{"compound": "Rb₂SeCl₄Br₂", "space_group": "I4/mmm", "method": "PET-MAD-S 1.6 (machine-learned potential)", "cell volume per atom [Å^3/atom]": 30}
{"compound": "Mn₂PtGe", "space_group": "P4/mmm", "method": "DFT-r2SCAN", "cell volume per atom [Å^3/atom]": 15}
{"compound": "Zn3Se2Te", "space_group": "Imm2", "method": "DFT (LDA)", "cell volume per atom [Å^3/atom]": 23}
{"compound": "TaNbMo₂C₃", "space_group": "R3m", "method": "DFT-HSE06", "cell volume per atom [Å^3/atom]": 12}
{"compound": "Ba₂NiCu", "space_group": "Amm2", "method": "AM05", "cell volume per atom [Å^3/atom]": 30}
{"compound": "β-AlGaO₃", "method": "DFT (LDA)", "enthalpy of mixing ΔH_mix from the C2/m end members Ga₂O₃ and Al₂O₃ [meV per atom]": 1.671}
{"compound": "LiHfNO", "space_group": "Pmmn", "method": "MACE-MPA-0+D3(BJ) (machine-learned potential)", "cell volume per atom [Å^3/atom]": 10}
{"compound": "Ag₃SF", "space_group": "R3", "method": "DFT-r2SCAN", "heat of formation [eV atom⁻¹]": -0.5}
{"compound": "Ca2AgCd", "space_group": "Fm-3m", "method": "rev-vdW-DF2", "DOS within ~0.2 eV of EF [states/eV per atom]": 0.814, "mean magnitude of the group velocity on the Fermi surface [10⁵ m/s]": 5.595}
{"compound": "SrPtAl₃", "space_group": "I4mm", "method": "sX-LDA", "computed VBM–CBM gap [eV]": 0.0}
{"compound": "MoRuNiAl", "space_group": "F-43m", "system": "on the lattice of TiRuNiAl", "method": "DFT-r2SCAN", "remark": "without LO-TO splitting", "ω_max(Γ) [cm-1]": 324}
{"compound": "Zn₅S₂Se₂Te", "space_group": "R3m", "method": "r²SCAN+D3(BJ)", "remark": "doubtful", "direction-averaged optical dielectric constant": 6.336, "directionally averaged long-wavelength refractive index": 2.517}
{"compound": "ordered GaTe₀.₁₂₅Se₀.₈₇₅", "space_group": "P3m1", "system": "+1.5% uniaxial strain along [11-20]", "method": "r²SCAN+D3(BJ)", "lowest Γ-point phonon frequency excluding acoustic modes (imaginary reported as negative) [cm-1]": 11.24}
{"compound": "Cs₂CaZn₂Se₃S", "space_group": "Cm", "method": "DFT-PBEsol", "lowest Γ-point phonon frequency excluding acoustic modes (imaginary reported as negative) [cm-1]": 46.88, "direction-averaged optical dielectric constant": 5.206, "directionally averaged long-wavelength refractive index": 2.282}
{"compound": "ZrNi₂Si₂", "space_group": "I4/mmm", "system": "-1.5% biaxial strain in the (110) plane", "method": "DFT-HSE06", "DOS within ~0.2 eV of EF [states/eV per atom]": 0.351, "strain energy per atom [meV per atom]": 6.089, "average in-plane normal stress (+ tensile, − compressive) [GPa]": -4.898}
{"compound": "CdZn₄Se₄Te", "space_group": "R3m", "method": "DFT-PBEsol", "elastic stiffness coefficient c44 [GPa]": 19.33, "polycrystalline Poisson's ratio ν (Hill average)": 0.324, "longitudinal sound speed in the polycrystalline material [km/s]": 3.978, "speed of sound (shear waves, polycrystal) [km/s]": 2.030, "elastic Debye temperature θD [K]": 233.2}
{"compound": "Sr₉Te₂Se", "space_group": "C2/m", "method": "DFT-PBEsol", "lowest Γ-point phonon frequency excluding acoustic modes (imaginary reported as negative) [cm-1]": 31.88}
{"compound": "Ga₂Al₂B₃P₇", "space_group": "I-4m2", "method": "PET-OMAD-S (machine-learned potential)", "elastic stiffness coefficient c44 [GPa]": 77.53, "polycrystalline Poisson's ratio ν (Hill average)": 0.256, "Vickers hardness HV from an empirical formula [GPa]": 9.623, "longitudinal sound speed in the polycrystalline material [km/s]": 7.727, "speed of sound (shear waves, polycrystal) [km/s]": 4.428, "elastic Debye temperature θD [K]": 579.4}
{"compound": "TaIr₂Cu", "space_group": "I4/mmm", "method": "PET-MAD-S 1.6 (machine-learned potential)", "lowest Γ-point phonon frequency excluding acoustic modes (imaginary reported as negative) [cm-1]": 129.3}
{"compound": "VNbAs2P2", "space_group": "Cm", "method": "PET-OMAD-S (machine-learned potential)", "bulk modulus [GPa]": 136}
{"compound": "Ba2SiO4", "space_group": "P21/m", "method": "r²SCAN+D3(BJ)-ATM", "cell volume per atom [Å^3/atom]": 17, "lab value": "Ba2SiO4 (Pnma): volume = 15.84 Å³/atom (diffraction)"}
{"compound": "ZrMoWO8", "space_group": "P3m1", "method": "HSE06+D3", "highest zone-center phonon frequency of the computed cell [cm-1]": 1065}
{"compound": "ZnV₂O₆", "space_group": "Amm2", "system": "at 8 GPa", "method": "HSE06+BSE", "Eb (lowest direct exciton) [eV]": 1.163, "optical gap (lowest bright exciton) [eV]": 2.333}
{"compound": "CaY₂InC", "space_group": "P4/mmm", "method": "DFT (LDA)", "DOS within ~0.2 eV of EF [states/eV per atom]": 1.030}
{"compound": "CdSc₃N", "space_group": "Pm-3m", "method": "MS1", "heat of formation [eV atom⁻¹]": -1.1}
{"compound": "Cs₂ZnF₅", "space_group": "P4/mmm", "method": "DFT-HSE06", "computed VBM–CBM gap [eV]": 0.0}
{"compound": "Sr₂AsBr", "space_group": "R-3m", "method": "DFT-PBEsol", "computed VBM–CBM gap [eV]": 1.3}
{"compound": "MoMn₃Ge₂C₂", "space_group": "P3m1", "method": "DFT-r2SCAN", "volumetric mass density [g/cm3]": 7.630, "average nearest-neighbor distance [Å]": 2.161, "lattice parameter a [Å]": 3.023, "unit cell dimension c [Å]": 11.83, "⟨d⟩ from the Mo site to its 3 NNs [Å]": 2.122}
{"compound": "Ir₃PtCu₄", "space_group": "P4/mmm", "method": "DFT-r2SCAN", "heat of formation [eV atom⁻¹]": 0.2}
{"compound": "Cd₂SnSiAs₄", "space_group": "I-42m", "method": "DFT (LDA)", "remark": "without LO-TO splitting", "ω_max(Γ) [cm-1]": 389}
{"compound": "Rb3KI8", "space_group": "Cm", "method": "vdW-DF3-opt2", "computed VBM–CBM gap [eV]": 1.2}
{"compound": "BaPd₂", "space_group": "P6/mmm", "method": "DFT-PBEsol", "cell volume per atom [Å^3/atom]": 25}